Computed values

formula  symmetry  case  functional  volume [Å^3/atom]  observed
In4ScAg5S10  I-42d  -  r2SCAN+rVV10  24  -
monoclinic lutetium oxide  C2/m  -  r2SCAN meta-GGA  13  Lu2O3 (I213): volume = 13.94 Å³/atom (diffraction)
BiSn2Ca  Cmcm  -  r2SCAN+rVV10  29  -
ZnV7O17  C2  -  r2SCAN+U  15  -
CsNaC14Bi6  P6  -  r2SCAN+rVV10  20  -
AgSrBa2AsTe2  P6_3/mmc  -  r2SCAN+rVV10  34  -
BiK3Se4  Pnma  -  r2SCAN meta-GGA  35  -
HfIn3Mn3SbO12  R3  -  r2SCAN+U  13  -
rutile GeO2  P42/mnm  -  r2SCAN meta-GGA  9  volume = 9.20 Å³/atom (diffraction)
Tb2BaS4  Pnma  -  r2SCAN meta-GGA  26  -
In2CsAsSe2  P-4m2  -  r2SCAN+rVV10  31  -
NiGeO3  R-3  -  r2SCAN+U  10  -
NaLiSn2N2  Cm  -  r2SCAN+rVV10  16  -
CuInSiS4  I-4  -  r2SCAN+rVV10  20  -
SnZr2  P6_3/mmc  -  DFT (PBEsol)  21  -
Pd2Cu9Au2Zn3Sb2  P-3m1  -  r2SCAN meta-GGA  14  -
ScBi2O4I  P4/mmm  -  r2SCAN+rVV10  17  -
Ca3SrLi6P2N8  P2_1/c  -  HSEsol  12  -
Mo3K6RbO13  P-1  -  r2SCAN+U  19  -
AlMg3K24I32  Fm-3m  -  r2SCAN+rVV10  44  -
CaCdSe2  I41/amd  -  r2SCAN+rVV10  24  -
In4Mg2Te5  P-6m2  -  r2SCAN+rVV10  32  -
YScB2O6  R-3  -  r2SCAN meta-GGA  11  -
RuNiLa2Ge2  P-4m2  -  r2SCAN meta-GGA  22  -
Cu16Al15AsTe16S16  P1  no spin  B3LYP  24  -
Sn3La2N6  C2/m  -  r2SCAN meta-GGA  15  -
ordered SiSe1.5S0.5  P2_1  -  r2SCAN+rVV10  26  -
cubic perovskite barium ruthenate  Pm-3m  -  r2SCAN meta-GGA  13  BaRuO3 (R-3m): volume = 13.78 Å³/atom (diffraction)
BeLiSb  F-43m  -  r2SCAN meta-GGA  17  BeLiSb (P63mc): volume = 16.78 Å³/atom (diffraction)
La13Cs11N2Se6S17  Pm  -  r2SCAN meta-GGA  32  -
Nb6Hf10C15  Im-3m  -  r2SCAN meta-GGA  12  -
GaAg20Co17Ge3  P-3  -  r2SCAN meta-GGA  14  -